DFT results

Crystal; Symmetry; System; Theory; Remark; Result; experiment
CsSmCdSe3; Cmcm, No. 63; -; PBE+D3; 4f levels left out; theoretical E_g^dir 2.07 eV; band gap = 2.45 eV (single crystal, (001) face)
BaMn2P2; I4/mmm; -; revPBE+D3; -; "isotropic shear modulus 53.6 GPa; E (polycrystalline average) 135 GPa; effective isotropic Poisson ratio 0.261; elastic tensor component C11 150 GPa; elastic tensor component C12 82.5 GPa; elastic tensor component C13 65.6 GPa"; -
tungsten tetraboride (WB4); P63/mmc, No. 194; -; HSE06; -; "elastic tensor component C33 1053 GPa; elastic tensor component C44 182 GPa; elastic tensor component C66 236 GPa"; -
rock-salt EuSe; Fm-3m; -; vdW-DF3-opt2; -; theoretical E_g 0.00 eV; optical gap = 1.8 eV (cubic, 4f-5d transition, optical spectroscopy)
aluminium tungstate (Al2W3O12); Pbcn, No. 60; -; PBE; -; "elastic tensor component C33 136 GPa; elastic tensor component C44 48.8 GPa; elastic tensor component C66 35.2 GPa"; -
anti-CdCl2-type yttrium hypocarbide; -; -; r2SCAN+D3; -; mean atomic volume 22.8 Å^3/atom; volume = 22.71 Å³/atom (diffraction)
AlB2-type yttrium diboride; -; r2SCAN-optimized structure; RPA; -; enthalpy of formation -0.65 eV atom⁻¹; -
C40 niobium disilicide; P6222, No. 180; -; revPBE; -; "lattice parameter along the a axis 4.829 angstrom; lattice parameter c 6.632 angstrom"; a = 4.797, c = 6.592 Å (CrSi2 type)
half-Heusler titanium cobalt antimonide; -; -; r²SCAN; -; enthalpy of formation -0.65 eV atom⁻¹; -
pyrite-type nickel disulphide; Pa-3, No. 205; -; rev-vdW-DF2; -; enthalpy of formation -0.35 eV atom⁻¹; formation enthalpy = -34 kcal/mol (298 K)
celestite (strontium sulphate); -; r2SCAN-optimized structure; r2SCAN with independent particles and r2SCAN's gap, at long wavelengths; -; "n 1.69; linear birefringence 0.0216"; refractive index = 1.63 (celestite, at 589 nm), size of the birefringence = 0.009 (celestine, at 589 nm, gamma minus alpha)
Ba2YTaO6; Fm-3m; -; r2SCAN0; -; enthalpy of formation -3.52 eV atom⁻¹; -
rock-salt tantalum(IV) carbide; Fm-3m, No. 225; -; PBE+D3; -; enthalpy of formation -0.65 eV atom⁻¹; formation enthalpy = -144.1 kJ/mol (298 K)
KAg2PS4; I-42m, No. 121; -; HSE06; -; mean atomic volume 23.2 Å^3/atom; volume = 22.56 Å³/atom (diffraction)
magnesium monoxide (MgO); -; -; rev-vdW-DF2; -; bulk modulus B_0 155 GPa; bulk modulus = 160 GPa (periclase, isothermal)
disodium trititanate (Na2Ti3O7); P21/m, No. 11; -; SCAN; -; "lattice parameter along the a axis 8.513 angstrom; b 3.778 angstrom; lattice parameter c 9.113 angstrom; lattice parameter β 101.73 °"; -